DFT results

crystal  symmetry  case  method  volume [Å3/atom]  expt.
SeTl  P6$_3$/mmc  (0001) plane strained biaxially by +1%  GGA-PBE  34.6  unstrained SeTl (I4/mcm): volume = 28.02 Å³/atom (diffraction)
Ag$_2$Br$_3$Cu  P$\bar{3}$m1  -  GGA-PBEsol  21.3  -
Hg$_2$PdZn  Pmm2  (001) plane strained biaxially by +1.5%  optB88-vdW  19.3  -
NbSSe  P63mc  -  DFT-LDA  19.6  -
NbO$_6$Pb$_2$Zr  P4/mmm  Pmmm initial structure  r²SCAN  13.9  -
CdMgS$_4$Zn$_2$  P3m1  (0001) plane strained biaxially by +1%  GGA-PBEsol  21.6  -
F$_2$Pb  P2$_1$2$_1$2$_1$  -  GGA-PBEsol  17.7  F2Pb (Fm-3m): volume = 18.02 Å³/atom (diffraction)
ZrWSi4  F222  -  MS2  14.8  -
CsCl-type AuZn  -  -  PET-MAD-S 1.6 (machine-learned potential)  15.6  volume = 16.23 Å³/atom (diffraction)
AlNi$_2$  P$\bar{3}$m1  (11$\bar{2}$0) plane strained biaxially by +2%  DFT-LDA  11.1  -
InSn  Cmme  -  revPBE  28.7  -
Ba$_3$O$_9$Ti$_2$Zr  Pmm2  -  MACE-MPA-0 (machine-learned potential)  14.2  -